Formula & Symmetry & System & measured & Theory & Remark & Result \\
\hline
trigonal Ta2N (tantalum heminitride) & P-31m, #162 & - & - & r²SCAN & - & magnetic moment 0.00 μB per atom \\
tetragonal RuO2 (ruthenia) & I4/m, #87 & - & RuO2 (P42/mnm): band gap = 0 eV (a metal, no gap) & r2SCAN+rVV10 & - & calculated band gap 0.00 eV \\
cubic ordered In0.5Ga0.5P & F-43m, #216 & - & - & HSE & - & formation energy -0.39 eV per atom \\
rhombohedral As7GeSn6 & R-3, #148 & - & - & r²SCAN & - & shear modulus 45 GPa; Young's modulus 112 GPa \\
cubic FeH6LiLu & F-43m, #216 & - & - & r²SCAN & - & magnetic moment 0.00 μB per atom \\
CdCl2-type nickel(IV) oxide & - & - & - & r2SCAN+U & - & density 4.89 g/cm³; energy above competing phases 144 meV/atom \\
CsDySb2Te5 & Pnma & - & - & HSE & 4f levels left out & calculated least direct gap 1.32 eV \\
Lu2ZnS4 & P3m1 & gap: HSE06, wavelength: 589, thickness: 500 & - & r2SCAN+rVV10 with independent particles and HSE06's gap & - & spread of the onset of absorption between polarisations 0.17 eV; absorption coefficient at 589 nm 0.38 per μm; limiting solar efficiency of a film 500 nm thick 7.5 %; electronic permittivity by independent particles 5.78 \\
Sc3Ti5C8 & R-3m & - & - & r2SCAN with the coupling to phonons & - & Sommerfeld coefficient γ in r2SCAN 17.95 mJ/(mol K²) \\
monoclinic Al4O9Rh2 & C2/m, #12 & - & - & HSE & - & formation energy -2.40 eV per atom \\
monoclinic Ca2CrO6V & P2_1/c, #14 & - & - & r2SCAN+U & - & bulk modulus 191 GPa \\
cubic As6Hf4Ru7 & Im-3m, #229 & - & - & r²SCAN & - & density 11.68 g/cm³; energy above competing phases -27 meV/atom; cohesive energy 5.81 eV/atom; states at Fermi level 0.47 per eV per atom \\
BaSrErTaO6 & I-4 & no spin & - & r2SCAN+rVV10 & - & density 7.77 g/cm³ \\
triclinic Al2MgO10Ti3 & P-1, #2 & - & - & r²SCAN & - & density 3.98 g/cm³; energy above competing phases 45 meV/atom; cohesive energy 6.46 eV/atom \\
tetragonal BiO6TeV & P-42_1m, #113 & - & - & r²SCAN & - & electronic permittivity by r2SCAN 5.50 \\
monoclinic Cu3In2LuO6 & C2/m, #12 & - & - & r2SCAN+U & - & shear modulus 37 GPa; Young's modulus 101 GPa \\
orthorhombic CsO6SbTe & Imma, #74 & - & - & HSE & - & calculated least direct gap 3.00 eV \\
CrVO2(OH)2 & C2/m & temperature: 300 & - & HSE06+D3 & without scattering by spins & lattice thermal conductivity in its best direction at 300 K by the Boltzmann equation in HSE06 86.64 W/(m K); mean lattice thermal conductivity with one isotope of each element at 300 K by the Boltzmann equation in HSE06 67.59 W/(m K); lattice thermal conductivity along a at 300 K by the Boltzmann equation in HSE06 35.66 W/(m K); lattice thermal conductivity along b at 300 K by the Boltzmann equation in HSE06 86.64 W/(m K); lattice thermal conductivity along c at 300 K by the Boltzmann equation in HSE06 79.28 W/(m K) \\
sulvanite-type copper vanadium telluride & P-43m, #215 & temperature: 300, bands: hse06, carriers: electrons, doping: 19 & - & AMSET without the carriers' screening of phonons (r2SCAN's bands fitted to HSE06's, with spin-orbit coupling) & - & Seebeck coefficient with 10¹⁹ electrons per cm³ at 300 K by AMSET -429 μV/K; peak power factor with electrons at 300 K by AMSET 34.7 μW/(cm K²); peak power factor with electrons at 300 K by AMSET along the best axis 34.7 μW/(cm K²); ratio of the best axis's peak power factor with electrons at 300 K by AMSET to the worst axis's at that doping 1.0; peak figure of merit with electrons at 300 K for an assumed lattice 0.71 \\
triclinic CaCrO7P2 & P-1, #2 & - & - & Boltzmann equation in the hybrid HSE06 & without scattering by spins & ratio of the best direction's lattice thermal conductivity to the worst's at 600 K by the Boltzmann equation in HSE06 1.52; lattice thermal conductivity in its worst direction at 600 K by the Boltzmann equation in HSE06 1.67 W/(m K); mean lattice thermal conductivity in HSE06 at 600 K 2.2 W/(m K) \\
trigonal SnSe (stannous selenide) & P-3m1, #164 & - & SnSe (Fm-3m): volume = 27.27 Å³/atom (diffraction) & HSE & - & volume 34.1 Å³ per atom \\
tetragonal Ca2CoMnN2 & P4_2/mnm, #136 & - & - & r²SCAN & - & calculated band gap 0.00 eV \\
tetragonal MoN3Tb & I4_1, #80 & - & - & r²SCAN & - & formation energy -1.09 eV per atom \\
InO3Rh perovskite & - & - & - & revTPSS & - & magnetic moment 0.00 μB per atom \\